B2O3 (space group P32) by r2SCANh → volume 7.3 Å³/atom; vs experimental value: B2O3 (P3121): volume = 9.05 Å³/atom (diffraction)
monoclinic Hf2S5 (space group P2_1/m) by r2SCAN+rVV10 → volume 21.4 Å³/atom
tetragonal Cu2Hg2O5 (space group P4_2/m) by r2SCAN+rVV10 → volume 12.5 Å³/atom
triclinic CrMoF7 (space group P1) by r2SCAN+U+rVV10 → volume 13.1 Å³/atom
tetragonal NbO2 (niobium dioxide) (space group P-42_1m), nonmagnetic calculation by DFT (r2SCAN) → volume 11.7 Å³/atom; vs experimental value: NbO2 (I41/a): volume = 11.69 Å³/atom (diffraction)
Sn2GeAs4 (space group R-3) by r2SCAN+rVV10 → volume 24.1 Å³/atom
BiCu3SnS4 (space group Pm) by r2SCAN+rVV10 → volume 20.7 Å³/atom
monoclinic BiP2O6F (space group P2_1/c) by r2SCAN+rVV10 → volume 12.9 Å³/atom
monoclinic Ti2ON2 (space group C2/c) by DFT (r2SCAN) → volume 10.4 Å³/atom
rhombohedral Fe6Co2Al (space group R-3) by DFT (r2SCAN) → volume 11.7 Å³/atom
CuNi4O5 (space group C2/m) by r2SCAN+U → volume 9.3 Å³/atom
triclinic TiVMoSe5 (space group P-1) by r2SCAN+rVV10 → volume 20.3 Å³/atom
monoclinic CuSnOF7 (space group C2/m) by r2SCAN+rVV10 → volume 13.8 Å³/atom
hexagonal ScHfFe6 (space group P-6m2) by DFT (r2SCAN) → volume 14.1 Å³/atom
NbRuIn2Sn3 (space group Cmce) by DFT (r2SCAN) → volume 22.9 Å³/atom
hexagonal Nb5CdGa3 (space group P6_3/mcm) by r2SCAN+rVV10 → volume 16.9 Å³/atom
hexagonal ScP (scandium phosphide) (space group P6_3/mmc) by r2SCAN+rVV10 → volume 22.9 Å³/atom; vs experimental value: ScP (Fm-3m): volume = 18.74 Å³/atom (diffraction)
BaSbTe3 (space group P21/c) by DFT (r2SCAN) → volume 37.1 Å³/atom; vs experimental value: BaSbTe3 (P212121): volume = 35.51 Å³/atom (diffraction)
Rh2PdPtIn2Sb2 (space group Pm) by r2SCAN+rVV10 → volume 18.7 Å³/atom
tetragonal Zr2AgSi (space group I4/mmm) by DFT (r2SCAN) → volume 18.7 Å³/atom
monoclinic Sc4CS3 (space group C2/c) by DFT (r2SCAN) → volume 16.5 Å³/atom
orthorhombic MnPtCu (space group Pmmm) by DFT (r2SCAN) → volume 13.7 Å³/atom
tetragonal V3Cr5Ag2 (space group P4/nmm) by DFT (r2SCAN) → volume 14.0 Å³/atom
triclinic FeRh7Bi16 (space group P1) by r2SCAN+rVV10 → volume 24.4 Å³/atom
monoclinic HgZnF4 (space group C2/c) by DFT (r2SCAN) → volume 13.0 Å³/atom
cubic InWO3 (space group Pm-3m) by DFT (r2SCAN) → volume 12.6 Å³/atom
rhombohedral Y4InN5 (space group R3m) by DFT (r2SCAN) → volume 15.1 Å³/atom
orthorhombic Sr2YMnO5 (space group Pnma) by r2SCAN+U → volume 13.9 Å³/atom
cubic MgTi2O4 (space group Fd-3m), nonmagnetic calculation by DFT (r2SCAN) → volume 10.8 Å³/atom
CdZn2TeSe2 (space group Imm2) by r2SCAN+rVV10 → volume 26.1 Å³/atom
LaSc2N3 (space group C2/m) by DFT (r2SCAN) → volume 15.1 Å³/atom
orthorhombic Au2Ge (space group Pmma), nonmagnetic calculation by DFT (r2SCAN) → volume 19.5 Å³/atom